DFT results

* orthorhombic BaV₂O₆·H₂O (P2₁2₁2₁): BLYP (remark: it relaxed far from the starting structure) calculated band gap Eg 3.0 eV
* orthorhombic thallium tetrathiophosphate (Pnma), r2SCAN+rVV10 optimized structure: G0W0@PBE calculated band gap Eg 2.9 eV; vs measured: band gap = 2.2 eV (from P K emission and absorption edges, error 0.3 eV, X-ray emission and absorption)
* Ti3O5(OH)2 (C2/m), on the r2SCAN+rVV10 structure: PBEsol with its own U and V calculated band gap Eg 4.5 eV; vs measured: Ti3O5(OH)2 (layered trititanate, C2/m): band gap = 3.65 eV (nanostructure, UV-vis diffuse reflectance)
* monoclinic cadmium tetraphosphide (P2₁/c), with r2SCAN cell and atomic positions: G0W0@r2SCAN calculated band gap Eg 1.1 eV; vs measured: band gap = 0.91 eV
* cubic La2O3 (Ia-3): revPBE calculated band gap Eg 3.7 eV; vs measured: La2O3 (C-form, Ia-3): optical gap = 5.6 eV (film, onset of strong absorption, UV absorption edge)
* wurtzite cadmium selenide: HSE06+D3 calculated band gap Eg 1.6 eV; vs measured: band gap = 1.74 eV (hexagonal)
* BaEr2CuO5 (Pnma): B3LYP (remark: 4f levels left out) calculated band gap Eg 3.6 eV
* CoP2 (P21/c): revTPSS calculated band gap Eg 0.5 eV; vs measured: band gap = 0.34 eV (powder, temperature dependence of resistivity)
* forsterite (magnesium orthosilicate): HSE06 calculated band gap Eg 6.7 eV; vs measured: band gap = 8.4 eV (forsterite, single crystal)
* chalcostibite copper antimony disulfide: HSE06+D3 calculated band gap Eg 1.7 eV; vs measured: optical gap = 1.5 eV (surface oxidised to antimony oxide, optical measurements)
* monoclinic Na₂Zn₃(SeO₃)₄ (C2/c), with r2SCAN cell and atomic positions: B3LYP calculated band gap Eg 5.5 eV
* trigonal manganese(II) iodide (P3̄m1), at the r2SCAN+U+rVV10 geometry: CAM-B3LYP calculated band gap Eg 6.0 eV; vs measured: MnI2 (P-3m1): band gap = 4.4 eV (film, 1 layer, scanning tunnelling microscopy and spectroscopy)